Cu₃TaSe₃Te (space group R3m) by AM05 → CBM effective mass 1.04 m_e
Ba₄CuZn (space group P4/mmm), on the lattice of Ba4AgZn by vdW-DF-cx → D(E) averaged from about 0.2 eV below to about 0.2 eV above EF 1.132 states/eV per atom
Hg₆S₄SeTe (space group P3m1) by PET-OMat-S (machine-learned potential) → cell volume per atom 29.2 Å3/atom
Ba₂GaO₃Cl (space group P4/nmm) by DFT-r2SCAN → CBM effective mass 0.39 m_e
CaCdF4 (space group P4/mmm) by PET-OMAD-S (machine-learned potential) → shear modulus (VRH average) 33.99 GPa, isotropic Young's modulus in the Voigt–Reuss–Hill (VRH) scheme 91.44 GPa, ω_max(Γ) of the simulation cell 388.2 cm-1, energy relative to the composition-weighted average of CaF₂ and CdF₂ in their Fm3̄m forms 1.051 meV atom⁻¹, νH 0.345, polycrystalline longitudinal elastic wave velocity vl 5.469 km s⁻¹
Au₂Ge₂BiSb (space group Pm), -1% uniaxial strain along [001] by TM → D(E) averaged from about 0.2 eV below to about 0.2 eV above EF 0.447 states/eV per atom
HgSb₂S₄ (space group C2/m) by BEEF-vdW → cell volume per atom 27.3 Å3/atom
In₂B₃As₃Sb₂ (space group Imm2), at 16 GPa by DFT-r2SCAN → cell volume per atom 17.9 Å3/atom
ZnTiO3 (space group P-1), +2% biaxial strain in the (001) plane, other dimensions held by HSEsol → calculated Eg 4.88 eV [experiment: unstrained ZnTiO3 (R-3): band gap 3.1 eV]
SnPb₂CGe₂ (space group I4̄m2) by DFT-PBEsol → formation enthalpy 0.71 eV/atom
TaIr (space group Pnma) by PET-OMat-S (machine-learned potential) → cell volume per atom 16.4 Å3/atom [experiment: TaIr (Pmma): volume 15.47 Å³/atom (diffraction)]
GaSnIO₆ (space group P312) by BLYP → lowest zone-center optical phonon frequency (negative if imaginary) 59.19 cm-1
Zr₂CdC (space group P6₃/mmc), on the lattice of Zr2InC by DFT-r2SCAN → D(E) averaged from about 0.2 eV below to about 0.2 eV above EF 0.611 states/eV per atom
KAg3SnSe4 (space group P-43m) by DFT-r2SCAN → lowest zone-center optical phonon frequency (negative if imaginary) 12.31 cm-1, direction-averaged optical dielectric constant 4.847, static refractive index n(0) averaged over directions 2.201, birefringence (ne − no) 0.000
MgZn₄S₅ (space group I4̄m2) by DFT-r2SCAN → cell volume per atom 20.2 Å3/atom
Sn2PbSi5 (space group P-42m) by HISS → stiffness matrix element C33 123.6 GPa, stiffness matrix element C44 61.50 GPa, νH 0.224, polycrystalline longitudinal elastic wave velocity vl 5.411 km s⁻¹, transverse sound velocity vt of the polycrystalline aggregate 3.226 km s⁻¹, θD from elastic constants 362.4 K
SnS₂ (space group Pbca), on the lattice of ZrS2 by DFT-PBEsol (remark: without LO-TO splitting) → highest phonon wavenumber at q = 0 (without LO–TO splitting) 358 cm-1 [experiment: unstrained SnS2 (P-3m1): highest zone-centre phonon 339 cm⁻¹ (single crystal, room-temperature far-infrared reflectivity)]
Ba₂RhVO₆ (space group Fm3̄m) by DFT-HSE06 → calculated Eg 1.86 eV
BaPO₃ (space group Fm3̄m) by DFT-HSE06 → cell volume per atom 11.8 Å3/atom
TaTiGe₂Si₂ (space group C2), on the lattice of ZrTiGe2Si2 by DFT-HSE06 → D(E) averaged from about 0.2 eV below to about 0.2 eV above EF 0.266 states/eV per atom
Ba₂AgAuO₄ (space group C2/m), +1.12% shear strain between [100] and [001] by DFT-PBEsol → energy relative to the unstrained structure 0.237 meV atom⁻¹, stress in shear 0.388 GPa
MgIr₂Sn₂ (space group P3̄m1), -0.75% biaxial strain in the (11-20) plane by DFT-PBEsol → cell volume per atom 18.5 Å3/atom
Zr₅WC₃ (space group P3m1) by r2SCAN+SOC (remark: doubtful) → D(E) averaged from about 0.2 eV below to about 0.2 eV above EF 0.701 states/eV per atom
K₂Au₂SeS (space group Pmc2₁) by DFT-PBEsol → hole effective mass mh* harmonically averaged over directions 2.198 m_e, shear modulus (VRH average) 4.27 GPa, isotropic Young's modulus in the Voigt–Reuss–Hill (VRH) scheme 11.42 GPa, ω_max(Γ) of the simulation cell 335.8 cm-1, energy relative to the composition-weighted average of KAuS and KAuSe in their Pnma forms 1.715 meV atom⁻¹, νH 0.337